DFT results

When V2MoTe6 (C2/m) is calculated with optB86b-vdW (remark: doubtful: it includes the strain energy of another functional's geometry), the ΔH_f is -0.29 eV/atom.
When Au2Mn (C2/m) is calculated with SevenNet-0 (machine-learned potential), the maximum phonon frequency at Γ (simulation cell) is 186.6 cm-1.
When ordered Ti2Mo0.5W0.5Al3 (C2/m) (uniaxial strain ∥ [010]: +1.6%) is calculated with r²SCAN, the volume is 15.7 Å^3/atom.
We ran PET-OMAD-S (machine-learned potential) on CsLiS (P-6m2) and found that its softest optical mode frequency at q = 0 (negative if unstable) is 96.38 cm-1.
We ran GFN1-xTB (tight binding) on 1T-NbSe2 (uniaxial strain ∥ [1-100]: +0.75%) and found that its softest optical mode frequency at q = 0 (negative if unstable) is 101.3 cm-1.
When B20 CoSi (P213) is calculated with r²SCAN, the bulk modulus B_0 is 247 GPa. In the lab, it shows a bulk modulus of 207 GPa.
We ran HSE on Cu3Au-type NbIr3 (biaxial ε_∥ = +2.25%, (001) plane) and found that its volume is 15.0 Å^3/atom. In experiments on unstrained NbIr3 (Pm-3m), the volume is 14.72 Å³/atom (diffraction).
We ran PET-OMAD-S (machine-learned potential) on In2S3 (C2/m) (remark: without LO-TO splitting) and found that its ω_max(Γ) is 302 cm-1. In the lab, In2S3 (tetragonal defect spinel, I41/amd) shows a highest zone-centre phonon of 367 cm⁻¹ (Raman scattering).
When MgSc2Pd3 (P4/mmm) (under uniaxial strain of +3.6% in the [110] direction, other dimensions fixed) is calculated with HSE, the calculated bandgap is 0.00 eV.
When ordered Mg0.25Cd0.75O (P-43m) is calculated with HSE, the softest optical mode frequency at q = 0 (negative if unstable) is 86.86 cm-1.
When BaCa2Br6 (P-31m) is calculated with TPSS, the direction-averaged hole mass m_h (harmonic mean) is 2.772 mₑ.
We ran HSE on SrGaP (P4/nmm) and found that its volume is 27.4 Å^3/atom.
When τ-MnAl (P4/mmm) is calculated with r²SCAN, the a-axis lattice constant is 2.715 Å, the c is 3.653 Å, the volumetric mass density is 5.054 g/cm³, the ⟨d_NN⟩ is 2.649 Å, the min. Mn–1NN distance is 2.649 Å and the maximum first-shell Mn–neighbour separation r_max is 2.715 Å. In the lab, it shows a = 2.773, c = 3.608 Å (powder, synchrotron X-ray diffraction). In the lab, MnAl (τ (L1_0), P4/mmm) shows a density of 5.2 g/cm³.
We ran r²SCAN+D3(BJ) on Ta2NbS6 (Cm) and found that its ΔH_f is -1.28 eV/atom.
When Cd2CuInSe4 (Cm) is calculated with rev-vdW-DF2, the ΔH_f is -0.47 eV/atom.
We ran SOGGA on ZnRuGa (Pmmm) and found that its Poisson's ratio (Voigt–Reuss–Hill average) is 0.304, its polycrystalline P-wave velocity is 5.337 km/s, its isotropic aggregate V_S is 2.834 km/s and its elastic Debye temperature θ_D is 371.6 K.
We ran GGA-PBEsol on gamma TiAl and found that its electronic density of states near the Fermi level (within about 0.2 eV) is 0.929 states/eV per atom and its average electron speed at the Fermi level is 3.606 10⁵ m/s.
We ran HSE on CaMg2Sb2O8 (P-3) (remark: doubtful) and found that its direction-averaged hole mass m_h (harmonic mean) is 5.598 mₑ.
We ran rev-vdW-DF2 on TaIn2 (P4/mmm) and found that its electronic density of states near the Fermi level (within about 0.4 eV) is 0.409 states/eV per atom.
When CdZnSi2As4 (I-4) is calculated with PBE0, the calculated bandgap is 2.31 eV.
When NaAg2BiBr3Cl3 (P1) is calculated with GGA-PBEsol (remark: doubtful), the direction-averaged hole mass m_h (harmonic mean) is 1.524 mₑ.
When Sc2RuNi (Fm-3m) is calculated with PET-OMat-S (machine-learned potential), the arithmetic mean of the Voigt and Reuss shear moduli is 51.41 GPa, the Hill Young's modulus E_H is 135.4 GPa, the C11 is 185.4 GPa, the C12 is 91.73 GPa, the C44 is 54.69 GPa and the Poisson's ratio (Voigt–Reuss–Hill average) is 0.317.
We ran r²SCAN on K2MgTiTe4 (I-42m) and found that its calculated minimum direct band gap is 1.414 eV.
When CuAl3As2Se2 (P-4m2) is calculated with DFT-LDA, the direction-averaged hole mass m_h (harmonic mean) is 0.335 mₑ, the arithmetic mean of the Voigt and Reuss shear moduli is 35.17 GPa, the Hill Young's modulus E_H is 91.67 GPa, the C11 is 136.0 GPa and the C12 is 36.73 GPa.
We ran GGA-PBEsol on Ru4NiPdAl4 (Amm2) (uniaxial strain ∥ [001]: -0.5%) and found that its softest optical mode frequency at q = 0 (negative if unstable) is -47.82 cm-1.
When PtGe2 (Fm-3m) is calculated with rev-vdW-DF2, the C44 is 9.12 GPa, the Poisson's ratio (Voigt–Reuss–Hill average) is 0.444, the polycrystalline P-wave velocity is 3.590 km/s, the isotropic aggregate V_S is 1.140 km/s and the elastic Debye temperature θ_D is 145.0 K.
We ran vdW-DF-cx on Li2AlIrO4 (P2/m) (biaxial ε_∥ = -1%, (100) plane) and found that its calculated minimum direct band gap is 1.711 eV.
We ran GAM on CPb3 (P3m1) and found that its electronic density of states near the Fermi level (within about 0.4 eV) is 0.419 states/eV per atom.
When ordered KLiSe0.5Te0.5 (P4mm) (under uniaxial strain of +2.4% in the [110] direction, other dimensions fixed) is calculated with r²SCAN (remark: without LO-TO splitting), the ω_max(Γ) is 342 cm-1.
We ran PET-OMAD-S (machine-learned potential) on alpha-quartz SiO2 and found that its arithmetic mean of the Voigt and Reuss shear moduli is 40.87 GPa, its Hill Young's modulus E_H is 87.55 GPa, its C11 is 79.69 GPa, its C12 is 6.72 GPa, its C13 is 10.69 GPa and its C33 is 91.72 GPa. Experimentally, it has a shear modulus of 44.3 GPa (295 K, Voigt-Reuss-Hill average of measured elastic constants), a Young's modulus of 76 GPa (quartz, single crystal, whisker, tensile along whisker axis), a C11 of 86.7 GPa (quartz, trigonal, single crystal), a C12 of 7.04 GPa (α-quartz, single crystal, constant electric field), a C13 of 11.9 GPa (quartz, single crystal, 293 K) and a C33 of 108 GPa (quartz, single crystal, 298 K, adiabatic).
When YTaC2 (R-3m) is calculated with PET-OMat-S (machine-learned potential), the bulk modulus B_0 is 205 GPa.
When BaPd2Al (Pmmn) is calculated with GGA-PBEsol, the arithmetic mean of the Voigt and Reuss shear moduli is 20.94 GPa, the Hill Young's modulus E_H is 55.81 GPa, the Poisson's ratio (Voigt–Reuss–Hill average) is 0.333, the polycrystalline P-wave velocity is 3.512 km/s, the isotropic aggregate V_S is 1.758 km/s and the elastic Debye temperature θ_D is 206.1 K.